Formula  Space group  Case  Method  Remark  Result  experiment
monoclinic caustic soda  P2_1/m  +1% biaxial strain parallel to (001)  PBEsol  -  frequency of the lowest Γ-point optical mode (negative values denote imaginary frequencies) -381.2 1/cm; average high-frequency dielectric constant 2.437; static refractive index n(0) averaged over directions 1.561  unstrained NaOH (orthorhombic, Cmcm): refractive index = 1.472 (at 589 nm, greatest principal value)
stannous bromide (SnBr2)  Pnma  keeping the SnCl2 lattice  LDA  -  calculated smallest direct gap 2.480 eV  -
AlCu2InO4  P-3m1  -2.4% biaxial strain parallel to (0001)  PBEsol  without LO-TO splitting  highest optical phonon frequency at Γ 759 1/cm  -
CuP2BiSe6  P-31c  [11-20] axis strained uniaxially by +0.75%  GLLB-SC  -  calculated band gap 1.75 eV  unstrained CuP2BiSe6 (P-31c): band gap = 1.2 eV (powder, 295 K, diffuse reflectance)